First-principles data

When L21 AlTiCo2 is calculated with revPBE+D3, the volume is 11.8 Å³/atom.

When RhCeAs [Pnma] is calculated with revPBE, the volume is 20.6 Å³/atom. Measurements on it find a volume of 19.92 Å³/atom (diffraction).

We ran RPBE on rock salt gadolinium arsenide and found that its volume is 26.4 Å³/atom. As measured, GdAs (Fm-3m) has a volume of 25.08 Å³/atom (diffraction).

We ran r2SCAN on cubic gallium antimonide and found that its volume is 28.8 Å³/atom.

When antimony selenoiodide [Pnma] is calculated with revPBE (remark: it relaxed far from the starting structure), the volume is 54.9 Å³/atom. In the lab, it shows a volume of 31.15 Å³/atom (diffraction).

We ran BLYP on mullite-type Ga4Bi2O9 and found that its volume is 14.2 Å³/atom. In experiments on Ga4Bi2O9 (Pbam), the volume is 12.65 Å³/atom (293 K, diffraction).

We ran PBE on antifluorite Li2Te [Fm-3m] and found that its volume is 23.1 Å³/atom. When it is measured, the volume is 22.93 Å³/atom (diffraction).

We ran r2SCANh on CaB4O7 [P21/c] and found that its volume is 9.8 Å³/atom.

We ran revTPSS on Ta4Ba5O15 [P-3m1] and found that its volume is 14.3 Å³/atom. As measured, it has a volume of 14.23 Å³/atom (diffraction).

We ran r2SCANh on V4Ba3O13 [C2/c] and found that its volume is 16.8 Å³/atom. Measurements on it find a volume of 16.68 Å³/atom (diffraction).

When Cr5Ge3 [I4/mcm] is calculated with MACE-MPA-0 (a learned potential that was trained on PBE), at its own relaxed structure and not DFT's, the volume is 13.0 Å³/atom.

We ran PBE+D3 on ZrCuCsS3 [Cmcm] and found that its volume is 23.2 Å³/atom.

We ran r2SCAN on GaCoFe2 [F-43m] and found that its volume is 11.7 Å³/atom. Experiment gives GaCoFe2 (Fm-3m) a volume of 11.99 Å³/atom (diffraction).

When Co2Na7O6 [C2/c] is calculated with AM05, the volume is 14.4 Å³/atom. Experimentally, it has a volume of 14.47 Å³/atom (diffraction).

When Cd3Cs2Te4 [Ibam] is calculated with optB86b-vdW, the volume is 37.9 Å³/atom. Measurements on it find a volume of 37.08 Å³/atom (diffraction).

We ran PBE0 on Be4Si2O9H2 [Cmc2_1] and found that its volume is 9.0 Å³/atom. In the lab, it shows a volume of 8.94 Å³/atom (diffraction).

When Pb3BiP3O12 [Cc] is calculated with r2SCANh, the volume is 14.8 Å³/atom.

We ran optB86b-vdW on YAG (YAG) and found that its volume is 10.9 Å³/atom. Experiment gives it a volume of 10.77 Å³/atom (293 K, diffraction).

When famatinite-type Cu3SbSe4 is calculated with BEEF-vdW, the volume is 24.1 Å³/atom. Experiment gives it a volume of 22.59 Å³/atom (diffraction).

We ran vdW-DF3-opt2 on ZrI3 [Pmmn] and found that its volume is 36.7 Å³/atom. As measured, ZrI3 (P63/mcm) has a volume of 37.78 Å³/atom (diffraction).

We ran vdW-DF2 on cesium arsenide [P6_3cm] and found that its volume is 53.4 Å³/atom. Experiment gives it a volume of 46.77 Å³/atom (293 K, diffraction).

When bunsenite (nickel oxide) is calculated with PBE, the volume is 9.2 Å³/atom. As measured, it has a volume of 9.11 Å³/atom (diffraction).

When Os2RbO6 β-pyrochlore is calculated with r2SCAN, the volume is 14.4 Å³/atom. Experimentally, it has a volume of 14.34 Å³/atom (2 K, diffraction).

When Ni12Yb2P7 [P-6] is calculated with r2SCAN+D3, the volume is 11.9 Å³/atom. As measured, it has a volume of 12.36 Å³/atom (diffraction).

We ran RPBE on BiMnO3 [C2/c] and found that its volume is 13.0 Å³/atom.

We ran revPBE+D3 on EuLiPSe4 [Ama2] and found that its volume is 23.6 Å³/atom.

We ran PET-OMat (a learned potential that was trained on PBE), at its own relaxed structure and not DFT's on FeB-type NiY [Pnma] and found that its volume is 20.2 Å³/atom. Measurements on it find a volume of 20.34 Å³/atom (diffraction).

When filled skutterudite Fe4CaSb12 is calculated with optB86b-vdW, the volume is 22.5 Å³/atom.

When Magnéli phase W10O29 is calculated with r2SCANh, the volume is 13.7 Å³/atom. Measurements on it find a volume of 13.67 Å³/atom (diffraction).

When Li2EuGeS4 [I-42m] is calculated with LDA, the volume is 18.9 Å³/atom.

When ZnAs [Pbca] is calculated with rev-vdW-DF2, the volume is 19.7 Å³/atom. Experimentally, it has a volume of 19.46 Å³/atom (100 K, diffraction).

When phenacite-type lithium tungstate is calculated with vdW-DF-cx, the volume is 13.9 Å³/atom. In experiments on it, the volume is 13.61 Å³/atom (diffraction).